Ba2CuO3 (Immm, #71) (+1% [001] uniaxial strain, lateral dimensions fixed) was studied in PBEsol (remark: without LO-TO splitting), where its top optical phonon equals 454 cm-1.
Within HSE06, Ag8CuNi (Cmmm, #65) (ε_biax = -3% in the (001) plane) is found to have a theoretical band gap of 0.00 eV.
BaMnZnF6 (P312, #149) was studied in PBEsol+U, where its lowest optical phonon at the zone centre (negative if imaginary) equals 47.39 cm⁻¹.
Ga3Al2N4P (R3m) was studied in r2SCAN, where its density of states within about 0.2 eV of the Fermi level equals 0.063 states/eV per atom.
quaternary Heusler CrFeCoGa was studied in PBEsol, where its volume equals 11.2 Å³/atom.
Within HISS+SOC, Sc3PtGa5 (P-62m, #189) is found to have a density of states within about 0.2 eV of the Fermi level of 0.165 states/eV per atom.
Within PET-OMAD-S+D3(BJ) (machine-learned potential), Sn2SiS2Se4 (P3m1, #156) is found to have a bulk modulus of 46 GPa.
Within PBEsol, La6Ge2SeS3 (C2) is found to have a density of states within about 0.4 eV of the Fermi level of 0.385 states/eV per atom, a shear modulus (Hill average) of 41.09 GPa, a Young's modulus (Hill average) of 104.0 GPa, a highest zone-centre vibration of the computed cell of 237.4 cm⁻¹, an energy of mixing from La3GeSe2 and La3GeS2 in the Immm structure of 2.828 meV/atom and a Poisson's ratio (Hill average) of 0.265.
AgZr6Sn (P-6m2, #187) was studied in LDA (remark: doubtful: it includes the strain energy of another functional's geometry), where its energy of formation equals -0.23 eV/atom.
Within PET-OMAD-S (machine-learned potential), CdSn2Se2Te (P3m1, #156) is found to have an elastic constant C44 of 18.78 GPa, a Poisson's ratio (Hill average) of 0.406, a longitudinal speed of sound in a polycrystal of 2.905 km/s, a transverse speed of sound in a polycrystal of 1.157 km/s and an elastic Debye temperature of 131.0 K.
Within HSE06, MoAgPt (I4mm) is found to have a theoretical band gap of 0.00 eV.
CaRuO4 (I4_1/a, #88) was studied in MS-PBEl, where its largest spin moment on one atom equals 1.043 μB.
Within HSE06, Na2AgAuS2 (P-6m2, #187) (remark: without LO-TO splitting) is found to have a top optical phonon of 225 cm-1.
Within r2SCAN, TiBiS2 (P-6m2, #187) (applied [11-20]–[0001] shear of +3.6%) (remark: without LO-TO splitting) is found to have a top optical phonon of 390 cm-1.
ZnMoN2 (P6_3/mmc, #194) (ε_biax = +1% in the (0001) plane) was studied in LDA, where its energy relative to the unstrained cell equals 3.996 meV/atom and its mean in-plane stress, positive in tension equals 6.596 GPa.
Within HSE06, CaMgCu (I4mm, #107) is found to have a volume of 23.1 Å³/atom.
Within BEEF-vdW, BiTe2 (C2/m, #12) is found to have a volume of 38.7 Å³/atom.
SnPbGe2Te6 (P312, #149) was studied in LDA, where its density of states within about 0.4 eV of the Fermi level equals 0.358 states/eV per atom, its shear modulus (Hill average) equals 10.52 GPa, its Young's modulus (Hill average) equals 28.33 GPa, its highest zone-centre vibration of the computed cell equals 269.4 cm⁻¹ and its Poisson's ratio (Hill average) equals 0.346.
AgAuIn2 (Amm2, #38) was studied in mBEEF, where its density of states within about 0.2 eV of the Fermi level equals 0.291 states/eV per atom.
In the lab, MgWO4 (P2/c) shows a volume of 11.00 Å³/atom (diffraction). wolframite-type MgWO4 was studied in PBEsol, where its volume equals 10.9 Å³/atom.
InAlBi2 (Pmmn, #59) was studied in LDA, where its energy of formation equals 0.06 eV/atom.
MgHgSn2P4 (I-4) was studied in r2SCAN, where its energy of formation equals -0.21 eV/atom.
Within SCAN, MgAgO2 (Cmmm, #65) is found to have a density of states within about 0.2 eV of the Fermi level of 0.248 states/eV per atom.
Within PET-OMat-S (machine-learned potential), LaAuAl (Imm2) is found to have a shear modulus (Hill average) of 29.42 GPa, a Young's modulus (Hill average) of 77.05 GPa, a highest zone-centre vibration of the computed cell of 271.3 cm⁻¹, a Poisson's ratio (Hill average) of 0.309, a longitudinal speed of sound in a polycrystal of 3.556 km/s and a transverse speed of sound in a polycrystal of 1.869 km/s.